Computed values

compound  space group  case  theory  remark  result  experimental value
ZnGa$_2$SiAs$_4$  I$\bar{4}$2m, no. 121  (100) biaxial strain, ε = -1%  r2SCAN meta-GGA  without LO-TO splitting  highest-frequency Γ mode without LO–TO splitting 391 1/cm  -
Ta2PdAu3  P4mm  -  AM05  -  mean density of states in a window of roughly ±0.2 eV centred on E$_F$ 0.623 states/eV per atom  -
Al$_5$P$_2$As$_2$Sb  Imm2, no. 44  6 GPa  HSE06 hybrid DFT  -  calculated energy band gap 1.38 eV  -
cubic SrTiO$_3$  Pm$\bar{3}$m, no. 221  -  r2SCAN meta-GGA  -  lattice parameter along the a axis 3.907 Å; theoretical density 5.109 g cm⁻³; ⟨d$_{NN}$⟩ 2.115 Å; smallest first-neighbour distance of titanium 1.953 Å; distance from titanium to the furthest atom in its first coordination sphere 1.953 Å  a = 3.905 Å (cubic perovskite, single crystal, XRD), density 5.13 g/cm³ (specific gravity)
gallium antimonide (GaSb)  -  (111) biaxial strain, ε = +0.8%  DFT (PBEsol)  without LO-TO splitting  highest-frequency Γ mode without LO–TO splitting 218 1/cm  unstrained GaSb (zinc blende, F-43m): highest zone-centre phonon 225.6 cm⁻¹ (Raman scattering)
Au-Li compound Au$_5$Li  P4/mmm, no. 123  -  MACE-MPA-0 (machine-learned potential)  without LO-TO splitting  highest-frequency Γ mode without LO–TO splitting 350 1/cm  -
LaCuO2  P63/mmc  -  PBEsol+D3(BJ)  without LO-TO splitting  highest-frequency Γ mode without LO–TO splitting 724 1/cm  LaCuO2 (3-layer polytype, R-3m): highest zone-centre phonon 652 cm⁻¹ (powder, Raman)
Si$_4$C$_3$Ge  P$\bar{4}$3m, no. 215  (001) biaxial strain, ε = -1.5%  DFT (PBEsol)  -  ρ$_{ab}$ (phonon-limited, 300 K) 39.25 μΩ cm; phonon resistivity ρ$_{ph}$ parallel to c at T = 300 K 40.75 μΩ cm; λ 0.241; electronic mean free path at T = 300 K 13.08 nm  -
CoNi3Ga4Ge4  I-42m  -  HSE06 hybrid DFT  -  volume 14.3 A^3/atom  -
Cu-In-Sn compound CuInSn  Ima2, no. 46  -  r2SCAN+rVV10  -  volume 19.7 A^3/atom  -
La-Ni-Pt-Zn compound La$_4$Ni$_3$PtZn$_2$  Cm, no. 8  -  DFT (PBEsol)  -  incompressibility 86 GPa  -
Sc$_2$In$_2$Se$_5$S  Cm, no. 8  -  r2SCAN+D3(BJ)  -  lowest optical phonon frequency at Γ (imaginary shown as negative) 30.63 1/cm  -